## SrPtBi₂ (Cmmm, #65)
r2SCAN meta-GGA results
Debye temperature ΘD from the average sound velocity: 142.6 K
measured: SrPtBi2 (orthorhombic LuNiSn2-type, Pnma): Debye temperature 173 K (ceramic, calorimetric, low-temperature heat capacity)

## ordered ZnSe₀.₅Te₀.₅ (I4̄2d, #122)
DFT-LDA results
Debye temperature ΘD from the average sound velocity: 256.3 K

## Ga₃PAsSb (Cm, #8)
DFT (PBEsol) results
Debye temperature ΘD from the average sound velocity: 317.5 K

## V₂PdN (R3m, #160)
DFT (PBEsol) results
Debye temperature ΘD from the average sound velocity: 528.1 K

## Rh (R-3m)
PET-OMAD-S (machine-learned potential) results
Debye temperature ΘD from the average sound velocity: 485.7 K
measured: Rh (phase not stated): Debye temperature 480 K (low temperature limit)

## V₂Ni₃Pd (Pmm2, #25)
SevenNet-0 (machine-learned potential) results
Debye temperature ΘD from the average sound velocity: 359.8 K

## MgSc₂HfO₆ (R3̄, #148)
HSEsol results
Debye temperature ΘD from the average sound velocity: 551.4 K

## NbVRu₂ (P4/mmm, #123)
DFT (PBEsol) results
Debye temperature ΘD from the average sound velocity: 352.6 K